DFT results

At the LAK level, orthorhombic Ba₂ZrTiO₆ in Pmm2, #25 ([001] axis strained by +1.5%, remaining dimensions unchanged) (remark: doubtful) shows a reciprocal of the direction-averaged inverse hole effective mass of 1.400 m₀.
At the DFT-LDA level, HgZn2Se3 in Immm shows an atomic volume of 19.8 Å³ per atom.
At the r²SCAN level, tetragonal Ba₂AlTaO₆ in P4/mmm, #123 shows an elastic constant C33 of 240.9 GPa, an elastic constant C44 of 133.0 GPa, a Hill-averaged Poisson ratio of 0.225, a polycrystalline longitudinal elastic wave velocity v_l of 6.658 km s⁻¹, a speed of sound (shear waves, polycrystal) of 3.967 km s⁻¹ and a Debye temperature (elastic) of 557.9 K.
According to revPBE, trigonal MnZnO₂ in P3m1, #156 (remark: not the ground state) has a near-Fermi-level density of states (DOS, window half-width ≈ 0.2 eV) of 0.103 states/eV per atom, a spin polarisation near the Fermi level of 78.48 % and a maximum spin magnetic moment on a single atom of 4.306 Bohr magnetons.
At the PBE+D3(BJ) level, Ga4TeSeS2 in P3m1 shows a compression modulus of 31 GPa.
At the optB88-vdW level, tetragonal Fe₂IrNi₅ in I4/mmm, #139 (P = 4 GPa) shows a near-Fermi-level density of states (DOS, window half-width ≈ 0.2 eV) of 0.883 states/eV per atom, a spin polarisation near the Fermi level of -34.48 % and a maximum spin magnetic moment on a single atom of 2.879 Bohr magnetons.
According to r²SCAN, tetragonal BaSrTa₂O₆ in P4/mmm, #123 has an atomic volume of 13.4 Å³ per atom.
According to GGA-PBEsol, rhombohedral PbBi₂TiO₆ in R3, #146 ((0001)-plane biaxial strain: +1%) (remark: doubtful) has an effective mass of electrons of 0.91 m₀.
According to GGA-PBE, orthorhombic Li₂MnSiO₄ in Fmm2, #42 has a maximum spin magnetic moment on a single atom of 4.746 Bohr magnetons.
At the WC level, hexagonal Rb₃Cl₂I in P-6m2, #187 shows an effective mass of electrons of 0.39 m₀.
At the SCAN level, B2 FeCo shows a near-Fermi-level density of states (DOS, window half-width ≈ 0.2 eV) of 0.370 states/eV per atom, a mean Fermi speed of 6.320 10⁵ m/s, a spin polarisation near the Fermi level of -28.61 % and a maximum spin magnetic moment on a single atom of 2.987 Bohr magnetons. Experiment gives it an ordered moment of 2.9 μB (for Fe, ordered alloy, neutron diffraction and magnetometer).
At the GGA-PBEsol level, monoclinic ZnWO₄ (under +1.5% shear between [100] and [010]) shows an average nearest-neighbor distance of 1.879 angstrom, a shortest Zn–neighbor distance in the first coordination shell of 2.028 angstrom and a longest center-to-vertex distance in the Zn coordination polyhedron of 2.219 angstrom.
According to GGA-PBEsol, rhombohedral InB₄N₅ in R3m, #160 has a density of 5.049 g/cm^3, an average nearest-neighbor distance of 1.637 angstrom, a unit cell dimension a of 2.603 angstrom and a cell parameter along the c axis of 38.37 angstrom.
At the SevenNet-l3i5 (machine-learned potential) level, monoclinic GeSiO₂S₂ in C2, #5 shows a ΔH_f of -1.28 eV per atom.
At the DFT-LDA level, rutile SnO2 in P42/mnm (-1.5% uniaxial strain along [001]) shows a lowest ω_opt(Γ) (< 0 if imaginary) of 51.06 1/cm.
According to r2SCAN+D3(BJ), Ga3AlAs4 in P-4m2 has an atomic volume of 22.5 Å³ per atom.
At the MACE-MPA-0 (machine-learned potential) level, LaNi2Zn in P63/mmc (-2.4% biaxial strain in the (0001) plane) shows an E_strained − E_unstrained of 9.885 meV per atom and a mean biaxial stress (tension positive) of -4.114 GPa.
At the rSCAN level, hexagonal PbBi in P-6m2, #187 shows a near-Fermi-level density of states (DOS, window half-width ≈ 0.2 eV) of 0.551 states/eV per atom, a mean Fermi speed of 11.53 10⁵ m/s and a total-energy difference E − E_Cmmm of 4.18 meV per atom.
According to GGA-PBE, tetragonal ZrGeO₄ in I-4m2, #119 (remark: without LO-TO splitting) has a highest phonon wavenumber at q = 0 (without LO–TO splitting) of 688 1/cm. In the lab, ZrGeO4 (I41/a) shows a highest zone-centre phonon of 802 cm⁻¹ (powder, Raman spectroscopy).
According to PBEsol+SOC, bcc W has an atomic volume of 15.6 Å³ per atom. Experiment gives it a volume of 15.85 Å³/atom (298 K, diffraction).
According to r²SCAN, trigonal HfO₂ in P3₂21, #154 has an E − E_rutile of 377.8 meV per atom.
According to DFT-LDA, zinc-blende SiGe ((001)-plane biaxial strain: +1.5%) has a lowest ω_opt(Γ) (< 0 if imaginary) of 405.8 1/cm.
At the SevenNet-l3i5+D3(BJ) (machine-learned potential) level, monoclinic Si₅GeN₈ in Pm, #6 shows an atomic volume of 10.7 Å³ per atom.
At the SevenNet-0 (machine-learned potential) level, HfNbO4 in P21/c shows a compression modulus of 204 GPa.
At the GLLB-SC level, monoclinic HfZrTi₂O₈ in Pm, #6 ((001)-plane biaxial strain: +1.6%) shows an effective mass of electrons of 1.34 m₀.
At the MACE-MPA-0+D3(BJ) (machine-learned potential) level, monoclinic CuMn₂AsSe₄ in Cm, #8 shows a ΔH_f of -0.23 eV per atom.
At the GGA-PBE level, orthorhombic KNaNiF₄ in Fmm2, #42 ((001)-plane biaxial strain: -1%) shows an atomic volume of 14.3 Å³ per atom.
At the optB88-vdW level, MoP in P-6m2 shows an atomic volume of 14.8 Å³ per atom. In the lab, it shows a volume of 14.35 Å³/atom (diffraction).
According to GGA-PBE, CdCoF4 in P4/mmm has a magnetic moment per atom of 0.00 μ_B/atom.
At the GFN1-xTB (tight binding) level, W2Mo2S3Se5 in Cm (-1% biaxial strain in the (100) plane) (remark: doubtful) shows an effective mass of electrons of 0.92 m₀.
At the AM05 level, tetragonal YGaN₂ in P4/mmm, #123 (at the lattice parameters of YInN₂) shows a mean Fermi speed of 3.346 10⁵ m/s.
At the GFN1-xTB (tight binding) level, anti-CdI2-type Ti₂O in P-3m1, #164 ((0001)-plane biaxial strain: -1.5%) (remark: without LO-TO splitting) shows a highest phonon wavenumber at q = 0 (without LO–TO splitting) of 347 1/cm.